First-principles data

Within r²SCAN, Zr$_3$N$_4$ (Fd$\bar{3}$m, #227) is found to have an atomic volume of 13.6 Å³/atom. Experimentally, Zr3N4 (I-43d) has a volume of 10.94 Å³/atom (diffraction). Within non-SCC DFTB (tight binding), SiO$_2$ (P6$_5$22, #179) (uniaxial strain ∥ [0001]: -0.75%) is found to have an atomic volume of 17.2 Å³/atom. In the lab, unstrained SiO2 (P3121) shows a volume of 12.56 Å³/atom (diffraction). Ge$_2$SbInTe$_5$ (P3m1, #156) was studied in r2SCAN+rVV10+SOC, where its D(E) averaged from about 0.4 eV below to about 0.4 eV above E$_F$ equals 0.246 states/eV per atom. Cd2SSe (P4/nmm) was studied in TPSS, where its D(E) averaged from about 0.2 eV below to about 0.2 eV above E$_F$ equals 0.093 states/eV per atom. Fe$_2$CoNi (P4/mmm, #123) was studied in rVV10, where its magnetic moment per atom equals 1.92 Bohr magnetons per atom. Sr$_2$PbSnO$_6$ (Fm$\bar{3}$m, #225) was studied in SevenNet-0 (machine-learned potential), where its frequency of the lowest Γ-point optical mode (negative values denote imaginary frequencies) equals -188.0 1/cm. kieserite-type H₂CoSeO₅ ((001) biaxial strain, ε = -2%) was studied in GGA-PBE, where its maximum atom-resolved spin moment equals 2.595 μ_B, its strain energy equals 3.863 meV per atom and its ⟨σ$_∥$⟩ (tension positive) equals -2.511 GPa. Within GGA-PBE, ScTaO$_4$ (P$\bar{4}$m2, #115) is found to have a frequency of the lowest Γ-point optical mode (negative values denote imaginary frequencies) of -123.7 1/cm.